First-principles data

Calculations on RhOF in P6<sub>3</sub>mc, #186 with optB86b-vdW yield a volume of 12 Å³/atom.
When BaCrO4 (Pnma) is measured, the volume is 15.38 Å³/atom (diffraction). Calculations on barium chromate(VI) in I4<sub>1</sub>/amd, #141 with r2SCAN+U yield a volume of 18 Å³/atom.
Calculations on PaPtGe in Imm2 with r²SCAN yield a volume of 20 Å³/atom.
With r2SCAN+rVV10, we obtain for As<sub>2</sub>S in Pmmn, #59 a volume of 25 Å³/atom.
With r²SCAN, we obtain for RhSrO<sub>3</sub> in Imma, #74 a volume of 12 Å³/atom.
Calculations on LiCl·6H<sub>2</sub>O in C2, #5 with r²SCAN yield a volume of 8 Å³/atom.
With r2SCAN+rVV10, we obtain for Cs2AgScI6 in Fm-3m a volume of 40 Å³/atom.
Calculations on CrCoDy<sub>2</sub>O<sub>6</sub> in P2<sub>1</sub>/c, #14 with r²SCAN yield a volume of 11 Å³/atom.
With r2SCAN+rVV10, we obtain for Al<sub>3</sub>Tl<sub>2</sub>K<sub>2</sub>F<sub>13</sub> in P2<sub>1</sub>/m, #11 a volume of 15 Å³/atom.
When GaPtCa (Pnma) is measured, the volume is 20.14 Å³/atom (diffraction). Calculations on GaPtCa in Pnma, #62 with GGA-PBE yield a volume of 20 Å³/atom.
Calculations on ScCsSe<sub>2</sub> in C2/c, #15 with r2SCAN+rVV10 yield a volume of 37 Å³/atom.
Calculations on Ta<sub>5</sub>C<sub>2</sub>S<sub>4</sub> in P3m1, #156 with GGA-PBE yield a volume of 18 Å³/atom.